First-principles data

According to GGA-PBEsol, hexagonal Y6FeSn2(10-10) surface (P-62m, #189) (20.9-Å-thick slab) has an E_vac − EF of 3.19 eV.
At the GGA-PBEsol level, substitutional tin on the indium site (site 5 of 5) in monoclinic In5AlAs6 (Pm, #6) (site fraction 1/10) shows a calculated energy gap between occupied and unoccupied states of 0.000 eV.
At the optB88-vdW level, an isolated sheet of NbMoSe4 shows an E_vac − EF of 5.61 eV.
At the HSE level, a (11-20)-oriented film of Ba2AgSi (roughly 9 angstroms thick, using the ordered phase's crystallographic axes, outermost silver atoms replaced by copper) (remark: doubtful: the cells may be in different spin or electronic states, so their differences needn't come from the stated change) shows a calculated Eg (direct) of 0.387 eV.
At the HSE level, a neutral platinum antisite on the ruthenium site in tetragonal TaRuPt2 (P4/mmm, #123) (supercell of 32 atoms) shows an average DOS within approximately ±0.4 eV of the Fermi level of 0.382 states/eV per atom.
At the MACE-MPA-0 (machine-learned potential) level, triclinic NaTePO5 (P-1, #2) shows a cell volume per atom of 14.4 Å³/atom.
According to HSE12s+SOC, a (100)-oriented film of Pd4Au5 (slab thickness ca. 8 Å, Miller indices {110} referred to the underlying cubic lattice) has an E_vac − EF of 5.06 eV.
According to GGA-PBEsol, tetragonal Ta2W(001) surface (I4/mmm, #139) (4.9-Å-thick slab) has an E_vac − EF of 3.73 eV.
At the GGA-PBEsol level, a neutral Sc-on-Zn antisite (site 1 of 3) in Sc4IrZn3 (P4/mmm) (32-atom cell, from the pure elements) shows an energy of formation of 1.95 eV.
At the HSEsol+SOC level, orthorhombic Ni3Cu2Ga (Cmmm, #65) shows an average DOS within approximately ±0.2 eV of the Fermi level of 0.357 states/eV per atom.
At the TM level, tetragonal MgZn2Al2(100) surface (I4/mmm, #139) (5.8-Å-thick slab) shows an E_vac − EF of 4.14 eV.
According to GGA-PBEsol, tetragonal ZrPt6Ag (P4/mmm, #123) has an average DOS within approximately ±0.4 eV of the Fermi level of 0.764 states/eV per atom.
According to GGA-PBEsol, tetragonal CaScSe2(100) surface (P4/nmm, #129) (9.9-Å-thick slab) has a surface energy per unit area of 0.86 J/m².
At the HSE level, the (100) surface of In3Al2AsSb4 (C2) (9.9 Å film) shows a calculated energy band gap of 1.33 eV.
At the r²SCAN+SOC level, substitutional gold on the palladium site in B2 PdCu (site fraction 1/16) (remark: doubtful) shows an average DOS within approximately ±0.4 eV of the Fermi level of 0.725 states/eV per atom.
According to r²SCAN+SOC, the neutral yttrium vacancy in trigonal Mg3Y3RhCuZn (P3, #143) (27 atoms per supercell, pure elements as reference) (remark: doubtful: it includes the strain energy of another functional's geometry) has an energy of formation of 2.88 eV.
According to N12, monoclinic Y8IrZn2(110) surface (C2/m, #12) (14.5-Å-thick slab) has an average DOS within approximately ±0.2 eV of the Fermi level of 1.068 states/eV per atom.
At the r²SCAN level, Zr5In (Cmmm) shows an E_form of -0.18 eV atom⁻¹.
Experimentally, CdSiP2 (I-42d) has a smallest direct gap of 2.65 eV (298 K). According to r²SCAN+D4, chalcopyrite cadmium silicon phosphide has a calculated Eg (direct) of 1.612 eV.
At the MACE-MPA-0 (machine-learned potential) level, a neutral strontium interstitial in triclinic SrAg9Zn3 (P-1, #2) (26 atoms per supercell, pure elements as reference) (remark: doubtful: the cell, or its vacuum, may be too small for this result) shows an energy of formation of 1.26 eV.
According to r²SCAN+SOC, a neutral copper antisite on the yttrium site in tetragonal Y2CuZnAs2O2 (P-4m2, #115) (32 atoms per supercell, pure elements as reference) (remark: doubtful: it includes the strain energy of another functional's geometry) has an energy of formation of 7.80 eV.
At the r²SCAN+D3(BJ)-ATM level, orthorhombic SrPtAuAl5(100) surface (Imm2, #44) (6.2-Å-thick slab) shows a surface energy per unit area of 1.34 J/m².
According to r²SCAN, a neutral Ni vacancy in Ni2Al9 (P21/c) (44-atom cell) has an average DOS within approximately ±0.4 eV of the Fermi level of 0.318 states/eV per atom.
At the WC level, tetragonal MgYGe(001) surface (I4/mmm, #139) (15.1-Å-thick slab) shows an average DOS within approximately ±0.2 eV of the Fermi level of 0.304 states/eV per atom.
According to r²SCAN, the neutral strontium vacancy in hexagonal ordered SrGa1.5Al0.5 (P-6m2, #187) (supercell of 24 atoms) has an average DOS within approximately ±0.4 eV of the Fermi level of 0.490 states/eV per atom.
According to MACE-MPA-0 (machine-learned potential), orthorhombic Sc2Zn3In3 (Pmmm, #47) has an E_form of -0.30 eV atom⁻¹.
According to SOGGA, Zr substituting for Nb (site 2 of 5) in TiNb5Al2C4 (P3m1) (1 in 20) has an average DOS within approximately ±0.4 eV of the Fermi level of 0.338 states/eV per atom.
At the LDA level, tetragonal Sr4IrAu(101) surface (P4/mmm, #123) (16.9-Å-thick slab) shows an E_vac − EF of 1.50 eV.
Measurements on LaN (Fm-3m) find a volume of 18.30 Å³/atom (diffraction). According to GGA-PBEsol, rock-salt lanthanum nitride has a cell volume per atom of 18.0 Å³/atom.
At the SevenNet-l3i5 (machine-learned potential) level, orthorhombic Pt4LiCu11 (Pmmm, #47) (intermediate pair configuration) shows a binding energy Eb of the defect pair (negative for attraction) of 0.048 eV.
According to r²SCAN, Li substituting for Al in purple plague (AuAl2) (Fm-3m) (1 in 32) (remark: doubtful) has an average DOS within approximately ±0.4 eV of the Fermi level of 0.334 states/eV per atom.
At the LDA level, the (110) surface of AgInSn (F-43m) (11.7 Å film) shows an E_vac − EF of 4.48 eV.